Simulation summary

Calculations on In4NP3 (Amm2, no. 38) with PET-MAD-S 1.6 (machine-learned potential) yield an average volume per atom of 22.9 Å³ per atom.
Calculations on monoclinic Ba2BiSbO6 with HSE yield a mean nearest-neighbour (NN) distance of barium for a coordination number of 5 of 2.811 angstrom.
With GGA-PBEsol, we obtain for Ba2H3Br (P-3m1) an average volume per atom of 20.7 Å³ per atom. Measurements on it find a volume of 21.56 Å³/atom (diffraction).
Calculations on CsRbPb2I6 (Pmn2_1, no. 31) with MACE-MPA-0 (machine-learned potential) yield a formation energy per atom of -1.18 eV/atom.
With r2SCAN-L, we obtain for ordered Cs0.75Rb0.25Au (Pm-3m, no. 221) a hole eff. mass (directional harmonic avg.) of 0.628 m0.
Calculations on Zr2CdZn6 (P6/mmm) with SCAN (remark: doubtful: it includes the strain energy of another functional's geometry) yield a formation energy per atom of -0.24 eV/atom.
Calculations on Ag2CuAl (P4/mmm) with r²SCAN yield an average volume per atom of 15.1 Å³ per atom.
Calculations on TiMo2Pt (P4_2/mmc, no. 131) with EAM (force field) yield a VRH shear modulus G of 78.58 GPa, a Young's modulus (Voigt–Reuss–Hill average) of 209.6 GPa, an elastic stiffness c11 of 348.4 GPa, an elastic stiffness c12 of 124.1 GPa, an elastic stiffness c13 of 137.1 GPa and an elastic stiffness c33 of 405.7 GPa.
With SOGGA, we obtain for TaTiZn4 (Pmmm) (on the lattice of ZrTiZn4) an electronic DOS in a window of about ±0.2 eV centered on the Fermi energy of 0.648 states/eV per atom.
With PET-OMat-S (machine-learned potential), we obtain for half-Heusler ZrNiGe (F-43m, no. 216) (+1.5% biaxial strain in the (001) plane) a frequency of the lowest Γ-point optical mode (negative values denote imaginary frequencies) of 197.7 cm-1, a mean phonon thermal conductivity κ_ph at a temperature of 300 K of 15.53 W/m-K, a lattice thermal conductivity perpendicular to the c axis at room temperature of 15.07 W/m-K, a lattice thermal conductivity κ_L along c at room temperature of 16.46 W/m-K and an average κ_L at room temperature (isotopically pure) of 17.66 W/m-K.
With r²SCAN, we obtain for Ta2Pd3RhAl2 (I4mm, no. 107) a formation energy per atom of -0.66 eV/atom.
Calculations on YSc5N4 (C2/m, no. 12) with GGA-PBEsol yield a bulk modulus K of 123 GPa.
With r²SCAN, we obtain for ZnBi2ZrO6 (R3, no. 146) an electron effective mass of 0.66 m0.
Calculations on Au2SiSe3 (Cc, no. 9) with GGA-PBEsol yield a hole eff. mass (directional harmonic avg.) of 0.572 m0, a VRH shear modulus G of 17.02 GPa, a Young's modulus (Voigt–Reuss–Hill average) of 42.78 GPa, a Poisson's ratio from the Hill-averaged bulk and shear moduli of 0.257 and a longitudinal sound velocity v_l (polycrystalline) of 2.559 km/s.
With HSE06+BSE, we obtain for Ba2Nb2O7 (C2/m, no. 12) a ground-state direct-exciton binding energy of 1.672 eV, an energy of the lowest optically active exciton of 4.379 eV and a RI at 589 nm (incl. excitons) of 1.895.
With WC, we obtain for zinc-blende SiGe (F-43m) (+2.25% uniaxial strain along [110]) a frequency of the lowest Γ-point optical mode (negative values denote imaginary frequencies) of 399.3 cm-1.
Calculations on GeBi2Te4 (R3m) with r2SCAN+rVV10 yield a computed direct band gap of 0.524 eV. In experiments on GeBi2Te4 (R-3m), the band gap is 0.2 eV.
Calculations on ZrTi3Ta4Si4 (I4mm, no. 107) with r2SCAN+SOC yield an electronic DOS in a window of about ±0.4 eV centered on the Fermi energy of 0.500 states/eV per atom and an enthalpy of mixing ΔH_mix from the P4/nmm end members ZrTaSi and TiTaSi of 14.04 meV per atom.
Calculations on Ti3Mg2 (R-3m, no. 166) (-2.4% biaxial strain in the (0001) plane, other dimensions held) with r²SCAN yield a frequency of the lowest Γ-point optical mode (negative values denote imaginary frequencies) of 179.3 cm-1.
With r²SCAN, we obtain for LiTaIrAl (F-43m, no. 216) (+1.5% biaxial strain in the (001) plane) a static relative permittivity of 32.0.
With HSE, we obtain for LuAlSi (I4_1md, no. 109) a computed E_g of 0.00 eV.
With AM05, we obtain for AuAg2In (I4/mmm, no. 139) an electronic DOS in a window of about ±0.2 eV centered on the Fermi energy of 0.291 states/eV per atom and a mean carrier speed at the Fermi energy of 11.40 10⁵ m/s.
Calculations on Cs2SrF4 (I4/mmm, no. 139) (at 1 GPa) with DSH yield a computed E_g of 11.36 eV.
With GGA-PBEsol, we obtain for BNbO4 (F-43m, no. 216) a formation energy per atom of -2.58 eV/atom.